Computed values

| Crystal | Space group | Case | Functional | Remark | Result | measured |
|---|---|---|---|---|---|---|
| B3Al5As3P5 | R3m, rhombohedral | - | GGA-PBEsol | - | volume 17.8 A^3/atom | - |
| TaWV2S8 | Pmm2, orthorhombic | ferromagnetic configuration | r²SCAN+D3(BJ) | - | a-axis lattice constant 3.217 Å; b-axis length 12.13 Å; c-axis lattice parameter 5.576 Å; volumetric mass density 5.517 g/cm3; mean distance to the closest neighbouring atom 2.384 Å | - |
| YTaO4 | P-4m2 | at 10 GPa | SevenNet-0 (machine-learned potential) | without LO-TO splitting | highest optical phonon frequency at Γ 716 1/cm | YTaO4 (C2/c) at ambient pressure: highest zone-centre phonon = 825 cm⁻¹ (powder, Raman at room temperature) |
| Sc2O | P-3m1, trigonal | - | RPA@r²SCAN | - | ΔH_f -2.05 eV/atom | - |
| Hf2Ir2Co2InGa | P-4m2 | +1% biaxial strain in the (001) plane | GGA-PBEsol | - | D(E) averaged from about 0.2 eV below to about 0.2 eV above E_F 0.589 states/eV per atom; strain energy 3.203 meV per atom; direction-averaged in-plane stress σ_ip (positive for tension) 3.477 GPa | - |
| Pb2HgSTe2 | I4/mmm | - | r²SCAN | - | volumetric mass density 7.717 g/cm3; mean distance to the closest neighbouring atom 2.684 Å; a-axis lattice constant 4.659 Å; c-axis lattice parameter 17.89 Å; ⟨d_NN⟩ (Hg site, 6-fold coordination) 3.110 Å | - |
| CdN3 | P21/c, monoclinic | - | HSE06+D3 | - | a-axis lattice constant 3.798 Å; b-axis length 11.02 Å; c-axis lattice parameter 6.244 Å; volumetric mass density 4.155 g/cm3; mean distance to the closest neighbouring atom 1.460 Å; conventional unit cell angle β 109.1 ° | - |
| C16H16N2O4 | P-1 | - | r²SCAN | doubtful | hole effective mass (harmonic mean over directions) 2.739 m_0 | - |
| Ba2BiCl | R-3m, rhombohedral | - | GGA-PBEsol | - | volume 38.7 A^3/atom | - |
| Ir4CuAl3 | Pmmm, orthorhombic | - | SevenNet-0 (machine-learned potential) | - | G_VRH 38.62 GPa; Young's modulus E in the Hill approximation 110.3 GPa; Poisson's ratio ν_H in the Hill approximation 0.428; polycrystalline longitudinal sound velocity 4.714 km/s; S-wave velocity of the polycrystalline material 1.674 km/s; Debye temperature Θ_D from the average sound velocity 236.3 K | - |
| Sb2S2Se | R-3m, rhombohedral | - | rev-vdW-DF2 | - | volume 25.2 A^3/atom | - |
| C5H3BrOS | P21/c, monoclinic | - | rVV10 | - | ΔH_f -0.18 eV/atom | - |
| BiTiF6 | R-3 | +1.5% uniaxial strain along [0001] | PET-OMat-S (machine-learned potential) | doubtful: it relaxed to a cell whose proportions differ from the given one's by over 8% | volume 18.0 A^3/atom | - |
| CuGe | Immm, orthorhombic | fixed CuSi cell | r²SCAN | - | D(E) averaged from about 0.2 eV below to about 0.2 eV above E_F 0.253 states/eV per atom; Fermi-surface average of v_F 9.186 10⁵ m/s | - |
| WPt3 | P63/mmc, hexagonal | fixed WRh3 cell | r²SCAN | - | D(E) averaged from about 0.2 eV below to about 0.2 eV above E_F 0.570 states/eV per atom | - |
| BaGaO3 | Pm-3m | - | MACE-MPA-0 (machine-learned potential) | - | volume 13.3 A^3/atom | - |